First-principles data

AlB<sub>2</sub>Re<sub>2</sub> [Cmmm] / r²SCAN / bulk modulus 305 GPa
Al<sub>6</sub>Fe<sub>5</sub>Mn [Cmmm] / r²SCAN / bulk modulus 133 GPa
C<sub>3</sub>Ca<sub>2</sub> [I-43d] / r²SCAN / bulk modulus 72 GPa; vs observed: C3Ca2 (monoclinic C2/m): bulk modulus 84 GPa (synchrotron powder XRD on decompression)
Be<sub>4</sub>N<sub>2</sub>O [R3m] / r2SCAN+rVV10 / bulk modulus 223 GPa
Ge2 Ir2 K1 Zn1 [P4/nmm, #129] / r2SCAN+rVV10 / bulk modulus 59 GPa
BiO<sub>6</sub>Ru<sub>2</sub> [P-31m] / r2SCAN+rVV10 / bulk modulus 150 GPa
CdO<sub>6</sub>PbTe [P312] / r2SCAN+rVV10 / bulk modulus 121 GPa
Ni<sub>5</sub>O<sub>12</sub>Pt<sub>3</sub> [R3c] / r²SCAN / bulk modulus 222 GPa
Fe<sub>4</sub>P<sub>2</sub>Zr [P4<sub>2</sub>/mnm] / r²SCAN / bulk modulus 165 GPa
WC-type MoN / r²SCAN / bulk modulus 371 GPa; vs observed: MoN (P63mc): bulk modulus 345 GPa (powder, synchrotron X-ray diffraction in a diamond anvil cell)
BiO<sub>4</sub>Ti<sub>2</sub> [C2/m] / r²SCAN / bulk modulus 36 GPa
CdGeIn<sub>3</sub>N<sub>5</sub> [C222<sub>1</sub>] / r²SCAN / bulk modulus 148 GPa
COZr<sub>2</sub> [R-3m] / r²SCAN / bulk modulus 209 GPa
TaMo2Ga2B4 [Immm] / r²SCAN / bulk modulus 250 GPa
Cl<sub>2</sub>O<sub>3</sub>Si<sub>2</sub> [R-3] / r2SCAN+rVV10 / bulk modulus 18 GPa
Au<sub>3</sub>MnSn<sub>4</sub> [P6<sub>3</sub>mc] / r²SCAN / bulk modulus 82 GPa